Calculated properties

La2Ni3Ge5 (space group Ibam) / DFT-r2SCAN / mean atomic volume 17.6 Å3/atom
Ca2NaRb3F9 (space group P-3m1, No. 164) / DFT-r2SCAN / mean atomic volume 17.5 Å3/atom
FrAmO11N3 (space group R-3c, No. 167) / DFT-r2SCAN / mean atomic volume 16.9 Å3/atom
Bi3Se4 (space group Cmmm, No. 65) / r2SCAN+rVV10 / mean atomic volume 29.9 Å3/atom; vs expt.: Bi3Se4 (R-3m): volume 29.67 Å³/atom (diffraction)
Zn3Pt4Ca2 (space group Cmce, No. 64) / DFT-r2SCAN / mean atomic volume 17.6 Å3/atom
Co2Ti2Mg (space group P4/mbm, No. 127) / DFT-r2SCAN / mean atomic volume 14.4 Å3/atom
ReK2Rb3O6 (space group C2/m, No. 12) / DFT-r2SCAN / mean atomic volume 17.7 Å3/atom
Cr2YC2 (space group Fddd, No. 70) / DFT-r2SCAN / mean atomic volume 12.2 Å3/atom
Ni2SrAsP (space group I4mm, No. 107) / DFT-r2SCAN / mean atomic volume 17.5 Å3/atom
Pu2NaCl8 (space group C2/m, No. 12) / r2SCAN+rVV10 / mean atomic volume 28.2 Å3/atom
NpYb2O6 (space group P4_2/mnm, No. 136) / r2SCAN+U / mean atomic volume 14.2 Å3/atom
C12H8AgAsF6N4S (space group P-1, No. 2) / r2SCAN+rVV10 / mean atomic volume 10.9 Å3/atom
CuCoCrO4 (space group P4122) / r2SCAN+U / mean atomic volume 9.7 Å3/atom
Sr3Ga4 (space group Cmcm) / DFT-r2SCAN / mean atomic volume 27.4 Å3/atom
Sr2TlRbI6 (space group R3, No. 146) / r2SCAN+rVV10 / mean atomic volume 47.7 Å3/atom
Tc3Np2Si4 (space group P2_1/c, No. 14) / DFT-r2SCAN / mean atomic volume 16.8 Å3/atom